With HSE06, we obtain for arsenic replacing oxygen (site 3 of 3) in ordered Sn$_{0.75}$Ge$_{0.25}$O$_2$ (Immm, no. 71) (1 of 16 replaced) (remark: doubtful) a M$_{tot}$ per cell of 0.007 μB and a maximum spin magnetic moment on a single atom of 0.001 μB.
With HSE06@PBE, we obtain for the (11-20) wurtzite cadmium(II) sulfide surface (P6$_3$mc, no. 186) (8.4 Å thick layer) a VBM depth below vacuum of 6.80 eV. In the lab, CdS (P63mc) shows an ionisation energy of 7.26 eV (photoemission).
Calculations on hexagonal WO3 (P6/mmm) with PBE yield a volume of 15.3 Å³ per atom. Experiment gives it a volume of 14.99 Å³/atom (diffraction).
Calculations on Ge1 Si4 Sn1 (C222$_1$, no. 20) with AM05 yield a volume of 22.9 Å³ per atom.
With AM05, we obtain for yttrium replacing barium in Ba1 Mg2 Si3 Zn2 (P-4m2, no. 115) (1 of 4 replaced) a density of states within about 0.4 eV of the Fermi energy of 0.206 states/eV per atom.
Calculations on BZO (Imma, no. 74) with PBE yield a density of 6.085 g cm⁻³, a length of lattice vector a of 5.976 Å, a unit-cell edge length b of 8.446 Å and a lattice parameter c of 5.981 Å. In experiments on BaZrO3 (Pm-3m), the density is 6.26 g/cm³ (pycnometry).
With LDA, we obtain for a neutral S vacancy (next to 2 Hf and 1 Zr) in a sheet of Hf2ZrS6 (27-atom cell) (remark: doubtful) a M$_{tot}$ per cell of 0.243 μB and a maximum spin magnetic moment on a single atom of 0.021 μB.
Calculations on molybdenum replacing titanium in ordered Zr$_{0.2}$Ti$_{0.8}$N (I4/m, no. 87) (1 of 16 replaced) with PBEsol yield a length of lattice vector a of 6.783 Å, a lattice parameter c of 4.293 Å, an average nearest-neighbor distance at the 6-coordinate dopant site of 2.185 Å and a volumetric strain based on volume per atom of 0.242 %.